First-principles data

tetragonal strontium tin oxide [I4/mcm, no. 140] by PBEsol (remark: doubtful) -> m_h* (harmonic average over directions) 1.912 m_0
KIrO2 [P-3m1] by mBJ -> average electron effective mass 1.32 m_0
Cs₂InH₅ [P4/mmm, no. 123] by vdW-DF3-opt1 -> B_0 18 GPa
Zr₄N₂O₅ [I4cm, no. 108] by MACE-MPA-0 (machine-learned potential) -> formation energy -2.9 eV atom⁻¹
M-type lutetium orthotantalate by SCAN -> calculated band-gap energy 4.5 eV
TaMoIr₂Co₄ [Cmmm, no. 65], +0.75% [001] uniaxial strain by PBEsol -> distance from Co to its farthest first-shell neighbor 2.627 Å, mean lateral strain ε_lat -0.245 %
Ni₃AuO [Pm3̄m, no. 221] by r2SCAN+rVV10 -> formation energy -0.3 eV atom⁻¹
MnTcF₆ [Fm3̄m, no. 225], spins antiparallel between neighbouring (111) planes by HSE06 (remark: doubtful: the run may have ended in a false, metastable or unconverged electronic or spin state) -> net magnetic moment μ 0.1 Bohr magnetons per atom
Pd₆Au₅Cd [P2/m, no. 10] by r2SCAN -> Hill shear modulus 29.55 GPa, E_Hill 83.37 GPa, Voigt-Reuss-Hill Poisson ratio ν_VRH 0.411, longitudinal sound speed in the polycrystalline material 3.644 km s⁻¹, speed of sound (shear waves, polycrystal) 1.417 km s⁻¹, Θ_D (elastic) 188.6 K
AgAlTe₂ (silver aluminum ditelluride) [I4̄2d, no. 122] by r2SCAN -> V/N 31 Å³/atom; vs lab value: volume 29.31 Å³/atom (diffraction)
YZr8 [P6/mmm] by r2SCAN -> formation energy 0.0 eV atom⁻¹
Ag₃TiF₇ [Cm, no. 8] by PBEsol -> ⟨d_NN⟩ (Ti site, 6-fold coordination) 1.878 Å
NiAu₃In [I4mm, no. 107], (100) plane strained biaxially by -1% by r2SCAN -> V/N 17 Å³/atom
NiPdHg₂ [P4/mmm, no. 123] by PET-OMat-S (machine-learned potential) (remark: without LO-TO splitting) -> highest-frequency Γ mode without LO–TO splitting 165 cm⁻¹
NaCl-type barium monosulfide, (111) plane strained biaxially by +0.8% by GW (G0W0@HSE06) -> calculated band-gap energy 3.9 eV; vs lab value: unstrained BaS (Fm-3m): band gap 4.0 eV
Al₂ZrTaN₄ [P2/m, no. 10] by PBEsol -> formation energy -1.3 eV atom⁻¹
SeO₂ (selenious anhydride) [Fdd2, no. 43] by r2SCAN -> V/N 14 Å³/atom; vs lab value: SeO2 (P42/mbc): volume 14.75 Å³/atom (286 K, diffraction)
Y₂SnC [P6₃/mmc, no. 194], -1.2% [112̄0] uniaxial strain by r2SCAN -> calculated band-gap energy 0.0 eV
C₈H₂₆Al₂N₄ [P1̄, no. 2], at a pressure of 6 GPa by GLLB-SC -> m_h* (harmonic average over directions) 3.177 m_0
Y₂InC [P6₃/mmc, no. 194] by r2SCAN+SOC -> formation energy -0.6 eV atom⁻¹
CoSn [C2/m, no. 12] by PBEsol -> Θ_D (elastic) 366.9 K
WCo₄Al₃ [I4/mmm, no. 139] by r2SCAN -> mean density of states in a window of roughly ±0.2 eV centred on E_F 0.280 states/eV per atom, near-E_F spin polarization 82.56 %, largest single-site spin moment (m_max) 0.913 μB
TaZnAl2 [P4/mmm] by HSE06 -> calculated band-gap energy 0.0 eV
Sn₃GeC₁₀ [R3m, no. 160] by SCAN+rVV10 -> calculated band-gap energy 0.0 eV
TiSnPtSe₆ [P3m1, no. 156], -1% [11̄00] uniaxial strain by rev-vdW-DF2 -> mean density of states in a window of roughly ±0.2 eV centred on E_F 0.239 states/eV per atom, E_strained − E_unstrained 0.727 meV atom⁻¹, uniaxial normal stress (compression negative) -0.990 GPa
NiAl₂Se₄ [C2/m, no. 12], with the lattice vectors of NiCo₂Se₄ by LDA -> calculated band-gap energy 0.0 eV
HfTi₂Cr₂N₅ [R3̄m, no. 166] by PBEsol (remark: not the ground state) -> net magnetic moment μ 0.4 Bohr magnetons per atom
CaLa₂O₄ [Fd3̄m, no. 227] by PBEsol+SOC -> calculated band-gap energy 3.7 eV
TiNb [Pmmn, no. 59] by LDA -> mean density of states in a window of roughly ±0.2 eV centred on E_F 1.713 states/eV per atom
SrRh₂SiGe [P4/nmm, no. 129] by PBEsol -> lowest optical-branch frequency at the BZ center (negative for an imaginary mode) 77.47 cm⁻¹
Zn₂HgS₂Te [Cm, no. 8] by PBEsol -> m_h* (harmonic average over directions) 0.143 m_0, Hill shear modulus 24.21 GPa, E_Hill 64.21 GPa, Voigt-Reuss-Hill Poisson ratio ν_VRH 0.326, longitudinal sound speed in the polycrystalline material 3.930 km s⁻¹
FeSn₂ (iron distannide) [I4/mcm, no. 140], +4.5% shear, axes [100] and [001] by WC -> mean density of states in a window of roughly ±0.2 eV centred on E_F 0.531 states/eV per atom, near-E_F spin polarization -21.94 %, largest single-site spin moment (m_max) 1.550 μB; vs lab value: unstrained FeSn2 (C16 (CuAl2 type), I4/mcm): ordered moment 1.64 μB (for Fe, 5 K)